With HSE03, we obtain for the (100) surface of tetragonal CoRu3Sc4 (I4/mmm, No. 139) (6.7 Å film) a net moment of 0.28 μB per atom.
With GFN1-xTB (tight binding), we obtain for a neutral C vacancy (site 1 of 4) in Ge3SiC4 (Pm) (32-atom cell) (remark: doubtful: it relaxed to a cell whose proportions differ from the given one's by over 8%) a density of states within about 0.4 eV of the Fermi level of 0.289 states/eV per atom.
With LDA, we obtain for a bromine dopant on a tellurium site (Br(Te)) (6-fold site) in a sheet of VTe5 (1 in 30) a work function of 4.64 eV.
Calculations on the (100) surface of AgIn2PSe2 (I-4m2) (6.3 Å film) with MS1 (remark: doubtful: it includes the strain energy of another functional's geometry) yield a surface energy of 0.49 J/m².
Calculations on HP2-SiS2 (P21/c) with LDA (remark: doubtful: it includes the strain energy of another functional's geometry) yield an energy of formation of -0.79 eV per atom. Experiment gives SiS2 (Ibam) a formation enthalpy of -250.6 kJ/mol (298 K).
Calculations on monoclinic SnSi3C (Cm, No. 8) with r²SCAN yield a density of states within about 0.4 eV of the Fermi level of 0.145 states/eV per atom.
With r²SCAN+SOC, we obtain for the (11-20) surface of hexagonal TlK (P63/mmc, No. 194) (10.7 Å film) a theoretical band gap of 0.00 eV.
With LDA, we obtain for an antimony dopant on a selenium site (SbSe) in tetragonal CuSrSeF (P4/nmm, No. 129) (1 in 8) a theoretical widest gap near the Fermi level of 0.831 eV and a theoretical gap between filled and empty levels of 0.000 eV. Experiment gives CuSrSeF (P4/nmm) an optical gap of 2.8 eV (at an unstated temperature, by optical transmission, on a film).
With SOGGA11, we obtain for a silver dopant on a copper site (AgCu) in tetragonal Cu4Nb5Si4 (I4/m, No. 87) (1 in 12) (remark: doubtful: it includes the strain energy of another functional's geometry) a substitution energy of 0.76 eV.
Calculations on FeNb2O6 (C2/m) with r²SCAN+rVV10 yield an energy of formation of -2.57 eV per atom.
With vdW-DF-cx, we obtain for the (10-11) surface of ilmenite-type MgGeO3 (8.2 Å film) an electron affinity of 3.47 eV.
Calculations on a slab cut parallel to the (001) plane of Pt3RhNb (about 8 Å thick ({110} on the underlying tetragonal axes)) with GGA-PBEsol yield a work function of 5.06 eV.
With LDA, we obtain for a neutral vacancy on the calcium sublattice (VCa) in tetragonal CuNiCaSi2 (I-4m2, No. 119) (25-atom cell) a density of states within about 0.4 eV of the Fermi level of 0.507 states/eV per atom.
Calculations on a nickel dopant on a palladium site (NiPd) (12-fold site) in tetragonal Pd5YSi (P4/mmm, No. 123) (1 in 20) with rMS-RPBEl (remark: doubtful: it includes the strain energy of another functional's geometry) yield a substitution energy of 1.13 eV.
With optB88-vdW, we obtain for trigonal AlIn2PAs2 (P-3m1, No. 164) a density of states within about 0.4 eV of the Fermi level of 0.457 states/eV per atom.
Calculations on the (11-20) surface of trigonal La2UO6 (P-3m1, No. 164) (7.8 Å film) with GGA-PBEsol yield a theoretical band gap of 1.84 eV.